Calculated properties

crystal & symmetry & system & experimental value & method & remark & calculated electronic band gap [eV] \\
\hline
Y2TeO6 & I-42m & - & - & HSE12s & - & 4.38 \\
K2HgSiTe4 & I-42m & +0.75% uniaxial strain along [001] & - & HSE06 hybrid DFT & - & 1.59 \\
rock-salt YN & Fm-3m, cubic & - & band gap = 1.5 eV & HSE06 hybrid DFT & - & 1.08 \\
inverse perovskite Sr$_{3}$GeO & Pnma, orthorhombic & ε_[010] = +2.4%, uniaxial & - & WC & - & 0.23 \\
tetragonal Dy$_{2}$CuGa & P4/mmm, tetragonal & - & - & LDA+U & not the ground state & 0.00 \\
hexagonal WMo$_{2}$Se$_{4}$Te$_{2}$ & P-6m2, hexagonal & - & - & HSE06+D3(BJ) & - & 0.85 \\
trigonal Sn$_{6}$Ge$_{5}$Si & P3m1, trigonal & biaxial ε$_{∥}$ = -1.6%, (0001) plane & - & HSE06 hybrid DFT & - & 0.00 \\
monoclinic Ta$_{2}$SnO$_{6}$ & C2/m, monoclinic & biaxial ε$_{∥}$ = -2.4%, (001) plane & - & DD-RSH-CAM & - & 3.80 \\
cubic Rb$_{2}$RuI$_{6}$ & Fm-3m, cubic & - & - & SCAN+rVV10 & - & 0.00 \\
orthorhombic Ga$_{2}$AlAs$_{3}$ & C222, orthorhombic & - & - & M11 & - & 5.52 \\
AsCl5 & C2/m & at 0.5 GPa & - & HSE06+D3 & - & 2.32 \\
orthorhombic TiV$_{2}$W & Immm, orthorhombic & - & - & DFT-LDA & - & 0.00 \\
PdTe5 & Cmmm & - & - & HSE06 hybrid DFT & - & 0.00 \\
orthorhombic MnPt$_{2}$Al & Cmmm, orthorhombic & biaxial ε$_{∥}$ = +2%, (010) plane & - & HSE06 hybrid DFT & not the ground state & 0.00 \\
trigonal Co$_{3}$Pt$_{4}$Cu$_{5}$ & P3m1, trigonal & ε_[11-20] = +1.5%, uniaxial & - & r2SCAN meta-GGA & - & 0.00 \\
KMg4As3 & R-3m & on the lattice of KMg4Sb3 & - & HSEsol & - & 0.81 \\
orthorhombic WV$_{2}$CN$_{2}$ & Fmmm, orthorhombic & in the CrV$_{2}$CN$_{2}$ lattice & - & HSE06 hybrid DFT & - & 0.00 \\
monoclinic CaCdCu$_{4}$O$_{6}$ & P2$_{1}$/m, monoclinic & - & - & DFT (PBEsol) & - & 0.00 \\
Ag2CO3 & P21/m & +0.75% uniaxial strain along [100] & Ag2CO3 (P21/m): optical gap = 2.36 eV (from a Tauc plot for an indirect gap, at an unstated temperature, by diffuse reflectance, on a powder) & DD-r²SCANH & - & 2.55 \\
monoclinic Y$_{2}$C$_{3}$N$_{6}$ & C2/m, monoclinic & - & - & DD-r²SCANH & - & 4.29 \\
rock-salt KBr & Fm-3m, cubic & ε_[111] = +3%, uniaxial & unstrained KBr (Fm-3m): band gap = 7.4 eV & evGW0@r²SCAN & - & 7.68 \\
MgCd2Zn3Te6 & Cm & -2.25% biaxial strain in the (010) plane & - & r2SCAN meta-GGA & - & 1.44 \\
ScInTeS5 & P1 & - & - & DSH & - & 2.81 \\
tetragonal Sr$_{2}$GaTaO$_{6}$ & I4/m, tetragonal & - & - & DFT-LDA & - & 4.08 \\